DFT results

With DFT-LDA, we obtain for ordered CdS$_{0.25}$Se$_{0.5}$Te$_{0.25}$ (Pmm2) a volume of 28.1 Å³ per atom.
With PBEsol+D3, we obtain for Cs$_3$F$_2$Br (P$\bar{3}$m1) ((10$\bar{1}$0) in-plane biaxial strain of -1.5%) a volume of 30.3 Å³ per atom.
Calculations on SrNi$_2$P$_2$ (I4/mmm) with SevenNet-0 (machine-learned potential) yield a volume of 16.7 Å³ per atom.
With GFN1-xTB (tight binding), we obtain for ordered GaP$_{0.5}$As$_{0.5}$ (Pmc2$_1$) a volume of 23.2 Å³ per atom.
Calculations on BaRhSnGe$_2$ (I4mm) with HSE yield a volume of 22.8 Å³ per atom.
Calculations on CoPt$_3$Si$_8$ (Pm$\bar{3}$m) with PET-OMat-S (machine-learned potential) yield a volume of 15.4 Å³ per atom.
Calculations on Zn4S3Te (R3m) (-1.5% uniaxial strain along [0001]) with HSE yield a volume of 21.9 Å³ per atom.
Calculations on ordered Ba$_{0.5}$Sr$_{0.5}$CaSb (I4mm) with PET-OMat-S (machine-learned potential) yield a volume of 36.7 Å³ per atom.
With HSE, we obtain for chalcopyrite MgSiN$_2$ (I$\bar{4}$2d) a volume of 10.5 Å³ per atom.
Calculations on TaNbV$_3$Al (R3m) with HISS yield a volume of 14.9 Å³ per atom.
With r²SCAN, we obtain for Sr2AuSi (Amm2) a volume of 29.2 Å³ per atom.
Calculations on ordered Al$_{0.5}$In$_{0.5}$AgO$_2$ (P$\bar{3}$m1) with DFT-LDA yield a volume of 12.5 Å³ per atom.
Calculations on Hf2V3Ni (R-3m) with vdW-DF-cx yield a volume of 15.3 Å³ per atom.
With r²SCAN, we obtain for ordered CGe$_{0.5}$Si$_{3.5}$ (Imm2) a volume of 16.1 Å³ per atom.
With DFT-LDA, we obtain for Sc$_2$RhAu (P4/mmm) a volume of 17.1 Å³ per atom.
Calculations on ordered Ga$_{0.2}$In$_{0.8}$P$_{0.4}$As$_{0.6}$ (I$\bar{4}$m2) with PET-MAD-S 1.6 (machine-learned potential) yield a volume of 26.1 Å³ per atom.
With r²SCAN, we obtain for In$_3$NAs$_2$ (P3m1) (uniaxial strain ε = +3% along [0001]) a volume of 24.2 Å³ per atom.
With GGA-PBEsol, we obtain for YSi$_2$ (I4/mmm) a volume of 20.8 Å³ per atom. Measurements on YSi2 (P6/mmm) find a volume of 17.71 Å³/atom (diffraction).
Calculations on Hf$_4$CB$_3$ (Pm$\bar{3}$m) with DFT-LDA yield a volume of 13.0 Å³ per atom.
With HSE, we obtain for Al$_5$N$_2$As$_3$ (I$\bar{4}$m2) a volume of 16.7 Å³ per atom.
With HSE12s, we obtain for AuCoP (F$\bar{4}$3m) a volume of 16.1 Å³ per atom.
With r²SCAN, we obtain for ordered Ba$_{0.5}$Ca$_{0.5}$S (R$\bar{3}$m) a volume of 27.9 Å³ per atom.
Calculations on RuCu$_3$Al$_4$ (Cmmm) with HSE12s+SOC yield a volume of 13.2 Å³ per atom.
With vdW-DF2, we obtain for SrSnP (P2$_1$/m) a volume of 30.9 Å³ per atom.